Calculated properties

With PBEsol, we obtain for monoclinic HfSnGeSiO8 (space group C2, monoclinic) (remark: doubtful: the cell and its end members may not have kept one structure) a mixing energy relative to Sn2GeSiO8 and Hf2GeSiO8 in the C2 structure of 15.33 meV atom⁻¹. Calculations on rhombohedral MgZrSb2 (space group R-3m, rhombohedral) with PBEsol yield a density of electronic states g(E) within roughly 0.4 eV on either side of the Fermi level of 0.434 states/eV per atom. Calculations on the (110) surface of face-centered cubic Ti (5.7 Å film) with rev-vdW-DF2 yield a calculated electronic band gap of 0.00 eV. In the lab, bulk Ti (hexagonal) shows a band gap of 0 eV (a metal, no gap). With PET-OMAD-S (machine-learned potential), we obtain for the (010) surface of orthorhombic ordered WGe0.5Si1.5 (space group Amm2, orthorhombic) (4.6 Å film) a specific surface energy of 2.10 J m-2. Calculations on BaCaSn2O6 (space group P4/mmm) with MACE-MPA-0+D3(BJ) (machine-learned potential) yield an average volume per atom of 13.8 Å3/atom. With PBEsol+D3(BJ), we obtain for a S substitutional on Cl in beta-MgCl2 (space group P-3m1, trigonal) (under +1% of biaxial strain in the (0001) plane, 1 in 36) (remark: doubtful: it includes the strain energy of another functional's geometry) a substitutional energy of 3.06 eV. Calculations on a neutral Pd interstitial in Pd (space group Fm-3m) (27-atom cell, from the pure elements) with RPBE (remark: doubtful: it includes the strain energy of another functional's geometry) yield a defect formation energy of 7.31 eV. With PBE+D3(BJ), we obtain for orthorhombic As a lattice parameter a of 3.744 Å, a lattice parameter b of 10.84 Å, a c-axis length of 4.266 Å, a D_calc of 5.747 g cm⁻³, an average nearest-neighbour interatomic distance of 2.493 Å and a mean interlayer d-spacing of 5.421 Å. When it is measured, a = 3.65, b = 11, c = 4.47 Å (diffraction, on the paper's own axes) and the density is 5.577 g/cm³ (arsenolamprite, X-ray density). Calculations on a nanosheet of BiSb3Te6 with HSE06 yield an electron affinity of 4.19 eV. With PBEsol, we obtain for monoclinic ordered Ta0.5Nb0.5P (space group Pc, monoclinic) a compression modulus of 211 GPa. With r2SCAN, we obtain for Cr2MoS6 (space group C2/m) a density of electronic states g(E) within roughly 0.2 eV on either side of the Fermi level of 0.471 states/eV per atom, a spin polarization near the Fermi level of 17.36 % and a maximum atom-resolved spin moment of 1.873 μ_B. With PBEsol, we obtain for the (010) surface of chalcostibite-type CuSbSe2 (8.1 Å film) an electron affinity of 4.42 eV. Experiment gives CuSbSe2 (Pnma) an electron affinity of 3.84 eV (hydrazine solution-processed film, from valence band edge plus gap). Calculations on the (100) surface of kesterite Ag2ZnSiSe4 (15.0 Å film) with PBE yield a VBM depth below vacuum of 5.73 eV. Calculations on the (100) surface of orthorhombic GeSi5 (space group Imm2, orthorhombic) (7.7 Å film, hydrogen-capped) with WC yield a calculated electronic band gap of 1.11 eV. With PBE+D3(BJ), we obtain for a neutral native Se interstitial in rhombohedral ordered InSe0.5S0.5 (space group R3m, rhombohedral) (28-atom cell, from the pure elements) a defect formation energy of 1.43 eV. With PBEsol, we obtain for the (100) surface of Nb2Mo3 (space group C2/m) (19.4 Å film) a density of electronic states g(E) within roughly 0.2 eV on either side of the Fermi level of 0.629 states/eV per atom. Calculations on a Sb substitutional on Si in hexagonal WSi2 (space group P6222, hexagonal) (16.7% Sb) with PBE yield a lattice parameter a of 4.761 Å, a c-axis length of 6.827 Å, an avg. dopant–NN distance (10 neighbors) of 2.760 Å and a volumetric strain based on volume per atom of 9.517 %. Calculations on MgSiO3 (space group C2/m) with PBEsol yield a lowest Γ-point phonon frequency excluding acoustic modes (imaginary reported as negative) of 164.2 cm-1 and a mean electronic dielectric constant ε∞ of 3.195. In the lab, MgSiO3 (Pbca) shows an electronic permittivity of 2.69 (along b, 60 K, polarised infrared reflectance). With optB88-vdW, we obtain for the (110) surface of zinc blende Si0.5Ge0.5 (space group F-43m, cubic) (7.8 Å film, hydrogen-capped) an electron affinity of 3.33 eV. Calculations on a Cd substitutional on Sn (site 1 of 2) in monoclinic Ag5HgSn2 (space group Pm, monoclinic) (1 in 8) with LDA yield a density of electronic states g(E) within roughly 0.4 eV on either side of the Fermi level of 0.261 states/eV per atom. With LDA, we obtain for the (110) surface of rutile TiO2 (12.9 Å film) a VBM depth below vacuum of 7.68 eV. In the lab, it shows an ionisation energy of 8.2 eV ((110) face). Calculations on a neutral Se vacancy (site 1 of 2) in trigonal SnSSe (space group P3m1, trigonal) (24-atom cell) with r²SCAN+rVV10 yield a calculated HOMO-LUMO gap of 0.134 eV. Calculations on a neutral As-on-Mn antisite in SrMn2As2 (space group P-3m1) (under -1.6% of biaxial strain in the (0001) plane (on the ordered crystal's own axes), 30-atom cell, from the pure elements) with LDA (remark: doubtful: it includes the strain energy of another functional's geometry) yield a defect formation energy of 0.37 eV. With PBE, we obtain for a (001)-oriented film of YbSi (about 8 Å thick) a work function φ of 3.31 eV. Calculations on tetragonal K5Sr2P3 (space group I4/mmm, tetragonal) with PBEsol yield a CBM effective mass of 0.19 m₀. With PBE, we obtain for orthorhombic MnFe2 (space group Cmmm, orthorhombic) a ΔHf of 0.06 eV/atom. Calculations on a neutral S-on-Mo antisite defect (site 2 of 2) in orthorhombic TiMo2ReS8 (space group Pmm2, orthorhombic) (24-atom cell) with PBE+D3(BJ) yield a density of electronic states g(E) within roughly 0.4 eV on either side of the Fermi level of 0.388 states/eV per atom. With PBE, we obtain for a Mn substitutional on W (site 2 of 3) in orthorhombic WGeSi (space group Amm2, orthorhombic) (25% Mn) a density of electronic states g(E) within roughly 0.4 eV on either side of the Fermi level of 0.295 states/eV per atom, a spin polarization near the Fermi level of 29.24 %, a net spin magnetisation per cell of 0.899 μ_B and a maximum atom-resolved spin moment of 0.993 μ_B. Calculations on the (101) surface of tetragonal Mn2B (space group I4/mcm, tetragonal) (4.8 Å film) with PET-MAD-S 1.6 (machine-learned potential) yield a specific surface energy of 3.87 J m-2. Calculations on a neutral Nb vacancy in NbWSe4 (space group P-6m2) (24-atom cell, from the pure elements) with PET-OMat-S (machine-learned potential) (remark: doubtful: it includes the strain energy of another functional's geometry) yield a defect formation energy of 3.96 eV. With MACE-MPA-0 (machine-learned potential), we obtain for orthorhombic SnSi2CGe2 (space group Imm2, orthorhombic) (remark: doubtful: it relaxed to a cell whose proportions differ from the given one's by over 8%; without LO-TO splitting) a maximum zone-center phonon frequency (no LO-TO splitting) of 512 cm-1. With r2SCAN, we obtain for a (100)-oriented film of GaAlO3 (about 12 Å thick (on the ordered crystal's own axes), with In for the outermost Al) a calculated minimum direct band gap of 2.824 eV.